At the WC level, a (001) slab of nickel (6.9 Å film) (remark: doubtful: it includes the strain energy of another functional's geometry) shows a surface formation energy of 2.62 J/m2. Experiment gives Ni (Fm-3m) a mean surface energy of 2.28 J/m². According to DFT (PBEsol), a manganese substitutional on cobalt in Co2NiSi6 (P-3m1) (25% Mn) (remark: doubtful) has a cell spin magnetic moment of 1.317 μB. According to DFT (PBE), Li2CaAg3 (P-3m1) (remark: doubtful: the cell and its end members may not have kept one structure) has an excess enthalpy over a mechanical mixture of Pm-3m LiAg and Pm-3m CaAg of 25.51 meV/atom. According to DFT (PBE), the (0001) surface of ScZn3 (P63/mmc) (4.3 Å film) has an electron work function of 4.25 eV. According to DFT (PBE), In4Sb2AsP (P-42m) has a mass per unit volume of 5.279 g/cc, an average nearest-neighbour interatomic distance of 2.690 Å, a length of lattice vector a of 6.327 Å, a unit-cell parameter c of 6.354 Å, a mean As–neighbor distance (4 nearest neighbors) of 2.705 Å and a mean Sb–neighbor distance (4 nearest neighbors) of 2.822 Å. At the DFT (PBEsol) level, ordered In0.2Ga0.8P (Cm) shows a length of lattice vector a of 6.761 Å, a b-axis length of 3.903 Å and a unit-cell parameter c of 16.15 Å. According to PET-MAD-S 1.6 (machine-learned potential), In2SeS (Pmn21) has an excess enthalpy over a mechanical mixture of Pnnm InS and Pnnm InSe of 6.459 meV/atom. According to PET-OMat-S (machine-learned potential), a neutral strontium-site vacancy (8-fold site) in Sr2SnS4 (Ama2) (28-atom cell, from the pure elements) has a formation energy E_f of 6.90 eV. According to MS2, the (100) surface of OsRuAl4 (C2/m) (8.4 Å film) has an electron work function of 3.08 eV. At the DFT (PBEsol) level, a titanium substitutional on calcium (15-fold site) in Ca2AuN (Cmcm) (12.5% Ti) shows a calculated HOMO-LUMO energy gap ΔEHL of 0.000 eV. At the PBE+D2 level, Sb2Se2Te (R3m) (remark: doubtful: it includes the strain energy of another functional's geometry) shows an E_form of -0.23 eV/atom. According to DFT (PBE), a (110) slab of aluminum arsenide (4.1 Å film) has an average nearest-neighbour interatomic distance of 2.416 Å, a height difference between the highest and lowest nuclei in the film of 2.487 Å and a shortest interatomic distance of 2.416 Å. According to DFT (PBEsol), B3As2N (Cmc21) has a conduction-band effective mass of 0.36 m_e. According to hybrid DFT (HSE06), a (100) slab of ordered PbS0.5Se0.5 (Pmn2_1) (4.3 Å film) has an IP of 5.23 eV. At the LDA (VWN) level, a (110) slab of zincblende boron phosphide (9.5 Å film) shows a calculated lowest direct bandgap of 1.381 eV. Measurements on BP (F-43m) find a smallest direct gap of 4.25 eV (film, photo- and electroreflectance). At the DFT (PBE) level, a sulfur substitutional on chlorine in Rb2MoAgCl6 (Fm-3m) (1 in 18) (remark: doubtful: it includes the strain energy of another functional's geometry) shows a ΔE_sub of 1.32 eV.